Computed values

CaAl2Si2-type BaMg$_2$As$_2$ (No. 164); DFT (r2SCAN); net moment 0.0 μB/atom
rhombohedral manganese tellurite (No. 148); r²SCAN+U; density 4.71 g/cm³; energy above competing phases 28 meV/atom
tetragonal PdB$_2$S$_4$ (No. 87); r²SCAN+rVV10; net moment 0.0 μB/atom
rhombohedral KCd$_4$As$_3$ (No. 166); DFT (r2SCAN); volume 26 Å³/atom; vs observed: volume = 25.91 Å³/atom (200 K, diffraction)
cubic barium bismuthate (No. 221); hybrid DFT (HSE06); calculated band gap 0.0 eV
Sc4N2S3 (C2/m); hybrid DFT (HSE06); calculated band gap 2.4 eV
monoclinic Cs$_2$Cr$_2$Cl$_3$F$_3$ (No. 9); r²SCAN+U+rVV10; largest atomic moment 3.07 μB; magnetisation 0.00 T; lead of parallel spins over the best other order -10.3 meV per magnetic atom
Ta7NbS2 (P4/nmm); r²SCAN+rVV10; volume 17 Å³/atom
Li11O2Br7 (I4/mmm); DFT (PBE); volume 17 Å³/atom
BeMnAlO4 (Pnma); r²SCAN+U; bulk modulus 205 GPa
NaGaTe2 (I4/mcm), element: Na; PBEsol, harmonic; root-mean-square displacement of Na along one axis at 298 K by PBEsol 0.212 Å
tetragonal K$_2$TiP$_2$ (No. 115); DD-r²SCANH; calculated band gap 1.2 eV
trigonal ScHfNb$_2$CN$_3$ (No. 156); DFT (r2SCAN); energy of formation -1.6 eV/atom
orthorhombic TlCdBr$_3$ (No. 62); HSEsol; calculated band gap 3.4 eV
cubic Mn$_3$Cr$_2$Si$_3$O$_{12}$ (No. 230); r²SCAN+U; bulk modulus 169 GPa
monoclinic ThNb$_4$C$_5$ (No. 12); DFT (r2SCAN); volume 13 Å³/atom
tetragonal mercurous chloride (No. 139); r²SCAN+D3; energy of formation -0.7 eV/atom; vs observed: formation enthalpy = -265.2 kJ/mol for Hg2Cl2, or -0.6872 eV/atom (compiled standard thermodynamic table)
Fe3ZrF13 (R-3m); DFT (r2SCAN); energy of formation -3.0 eV/atom
NbFeSb (F-43m); DFT (PBE); volume 18 Å³/atom
chalcostibite copper antimony disulfide; r²SCAN+rVV10; volume 21 Å³/atom; vs observed: volume = 20.69 Å³/atom (diffraction)
Lu4Bi2O9 (C2/m); hybrid DFT (HSE06); calculated band gap 3.9 eV
rhombohedral In$_2$Bi (No. 166); PBEsol, harmonic; lowest optical phonon at Γ (negative if imaginary) by PBEsol 19 cm⁻¹; highest phonon at Γ without the LO shift by PBEsol 136 cm⁻¹; lowest phonon among the waves that double the cell (negative if imaginary) by PBEsol -7 cm⁻¹; most imaginary phonon (negative, or 0 if there is none) by PBEsol -7 cm⁻¹; top of the phonon spectrum by PBEsol 140 cm⁻¹
hexagonal Sc$_3$Ni$_2$ZnAl$_3$ (No. 174); DFT (r2SCAN); energy of formation -0.6 eV/atom
Cs2CuInBr6 (Fm-3m); r²SCAN+rVV10; density 5.00 g/cm³; energy above competing phases 19 meV/atom; cohesive energy 3.06 eV/atom